Calculated properties

Q: What does r²SCAN give for Zr₃LuC (Pm3̄m)?
A: The formation energy from the elements is -0.3 eV per atom.

Task: estimate the r²SCAN result for BeFe₂Si₂ (I4mm).
Answer: formation energy from the elements -0.3 eV per atom

Task: estimate the GGA-PBE result for CaCsCl₃ (Cmcm).
Answer: formation energy from the elements -2.3 eV per atom

Q: What does r²SCAN+U+rVV10 give for Mn2F5 (C2/c)?
A: The formation energy from the elements is -2.8 eV per atom.

Task: estimate the r²SCAN+D4 result for S₅Cl₆O₄ (C2).
Answer: formation energy from the elements -0.5 eV per atom

Task: estimate the r²SCAN result for Nb₃Zr (Pm3̄n).
Answer: formation energy from the elements 0.2 eV per atom

Task: estimate the r²SCAN+rVV10 result for Fe₂NiS₂ (C2).
Answer: formation energy from the elements -0.3 eV per atom

Task: estimate the r²SCANh result for Ra2YTaO6 (Fm-3m).
Answer: formation energy from the elements -3.4 eV per atom

Q: What does GGA-PBE give for ZnGd (Pm3̄m)?
A: The formation energy from the elements is -0.4 eV per atom.

Task: estimate the HSEsol result for Bi₃Mg₃SrLi (R3m).
Answer: formation energy from the elements -0.7 eV per atom

Q: What does r²SCAN+rVV10 give for Hg₄OF₂ (Cc)?
A: The formation energy from the elements is -0.9 eV per atom.

Q: What does r²SCAN give for Ta₂CaLi₂O₇ (I4/mmm)?
A: The formation energy from the elements is -3.0 eV per atom.

Task: estimate the r²SCAN+rVV10 result for Cu₃KI₄ (I222).
Answer: formation energy from the elements -0.5 eV per atom

Task: estimate the HSE06 result for CrPdKF₆ (F4̄3m).
Answer: formation energy from the elements -2.5 eV per atom

Task: estimate the HSE06 result for Ta₂SrO₆ (P3̄1m).
Answer: formation energy from the elements -3.1 eV per atom

Task: estimate the r²SCAN result for Be₂B₂O₅ (Ima2).
Answer: formation energy from the elements -2.7 eV per atom

Q: What does r²SCAN+rVV10 give for Li4TlI5 (I4/m)?
A: The formation energy from the elements is -1.2 eV per atom.

Q: What does r²SCAN give for Ba2Ce2Mg2N5 (P-3m1)?
A: The formation energy from the elements is -1.1 eV per atom.

Task: estimate the r²SCAN result for Si₃H₃OBr₇·2H₂O (P1).
Answer: formation energy from the elements -0.9 eV per atom

Q: What does r²SCAN give for Mn₂NaH₃O (I4̄m2)?
A: The formation energy from the elements is -0.6 eV per atom.

Q: What does r²SCAN give for CoLiO₂ (C2/m)?
A: The formation energy from the elements is -1.6 eV per atom.
Experimentally, CoLiO2 (R-3m) has a formation enthalpy of -679.6 kJ/mol, or -1.761 eV/atom (powder, 300 K).

Task: estimate the r²SCAN result for hexacelsian (Al₂BaSi₂O₈) (P3̄).
Answer: formation energy from the elements -3.3 eV per atom
Experimentally, Al2BaSi2O8 (phase not stated) has a formation enthalpy of -4222.1 kJ/mol (298 K).

Task: estimate the GGA-PBE result for LuNaS₂ (R3̄m).
Answer: formation energy from the elements -1.8 eV per atom

Q: What does r²SCAN+rVV10 give for Rb3Pd2Sc3Se10 (C2/m) (no spin)?
A: The formation energy from the elements is -1.3 eV per atom.

Task: estimate the GGA-PBE result for B1 HfC.
Answer: formation energy from the elements -0.9 eV per atom
In the lab, HfC (Fm-3m) shows a formation enthalpy of -208 kJ/mol (fcc metal sublattice, 298 K).

Q: What does r²SCAN give for FeMn₂Se₄ (I4̄2m)?
A: The formation energy from the elements is -0.6 eV per atom.

Q: What does HSEsol give for SnPbAg₄Te₄ (P4mm)?
A: The formation energy from the elements is -0.2 eV per atom.

Q: What does HSEsol give for wurtzite AlAs (P6₃mc)?
A: The formation energy from the elements is -0.6 eV per atom.
As measured, AlAs (F-43m) has a formation enthalpy of -120 kJ/mol.

Q: What does r²SCAN give for ScAsO₄ (I4₁/a) (nonmagnetic calculation)?
A: The formation energy from the elements is -2.5 eV per atom.

Task: estimate the r²SCAN+rVV10 result for NiTa₂Te₃ (P2₁/m).
Answer: formation energy from the elements -0.3 eV per atom

Task: estimate the GGA-PBE result for KCr2O4 (C2/m).
Answer: formation energy from the elements -1.9 eV per atom

Q: What does r²SCAN+rVV10 give for ZnMn₂Li₃As₃ (P3m1)?
A: The formation energy from the elements is -0.6 eV per atom.